Calculated properties

W6MoN7 in Cm, no. 8, +0.5% [010] uniaxial strain; DFT (PBE); first-shell N bond distance (max.): 2.250 Å; ⟨ε⊥⟩: -0.122 %
ordered Cd0.25Hg0.75S0.25Te0.75 in Pmm2, no. 25; PET-OMAD-S (machine-learned potential); lowest zone-center optical phonon frequency (negative if imaginary): 17.67 cm⁻¹
LiCuO2 in C2/m, at 5 GPa; GW (G0W0@LDA); computed minimum direct band gap: 1.985 eV
PdAuSn8 in C222, no. 21, +2% biaxial (001) strain at constant perpendicular cell length; DFT (PBE); DOS near EF (about ±0.2 eV): 0.451 states/eV per atom; mean in-plane stress (negative in compression): 2.173 GPa
Nb3O7F in Cmmm, no. 65; DFT (PBE); ρ_calc: 5.026 g/cc; average nearest-neighbor distance ⟨dNN⟩: 1.979 Å; lattice parameter a: 6.505 Å; lattice constant b: 10.78 Å; c-axis length: 3.862 Å; average first-shell bond length around the Nb site: 2.030 Å [measured: density = 4.37 g/cm³ (orthorhombic, calculated from X-ray cell), a = 20.693, b = 3.839, c = 3.938 Å (powder X-ray diffraction, on the paper's own axes)]
Hf2V2CN3 in C2/m, no. 12, +3% biaxial strain parallel to (100); MACE-MPA-0 (machine-learned potential); volume: 11.0 Å³ per atom
ordered Hf0.5Ti0.5O2 in Pmn21, no. 31, sheared by +1.12% between the [001] and [010] axes; DFT (PBE) (remark: doubtful); harmonic average of the effective mass of holes over crystal directions: 4.073 m_e
CdLiBi in P4/nmm, no. 129, with the lattice vectors of MgLiBi; PET-OMat-S (machine-learned potential); lowest zone-center optical phonon frequency (negative if imaginary): 15.73 cm⁻¹
ordered Zn1.5Cd0.5SnO4 in Pm, no. 6; DFT (PBEsol); harmonic average of the effective mass of holes over crystal directions: 1.287 m_e
Cr2MoO9 in P4/mmm, no. 123, under 10 GPa pressure; DFT (PBEsol); dilatation ΔV/V: -4.208 %
Si2GeO6 in C222, no. 21; DFT-LDA; average electron effective mass: 0.55 m_e
YTaO4 in P-4m2, no. 115, under 8 GPa pressure; DFT (PBE); dilatation ΔV/V: -4.288 %
PdPtSeTe in Pmm2, no. 25; DFT (PBEsol); heat of formation: -0.22 eV atom⁻¹
TiMoS3Se in P3m1, no. 156; DFT (r2SCAN) (remark: doubtful: it includes the strain energy of another functional's geometry); heat of formation: -1.08 eV atom⁻¹
Cd6Hg2MgZnTe10 in Pm, -1% biaxial strain in the (001) plane; DFT (PBE); volume: 35.0 Å³ per atom
AlSb, sheet, uniaxial ΔL/L0 = +1.5% along the in-plane direction orthogonal to a shortest lattice vector; MS2; DOS near EF (about ±0.2 eV): 0.486 states/eV per atom; uniaxial membrane stress (negative in compression): 0.035 N/m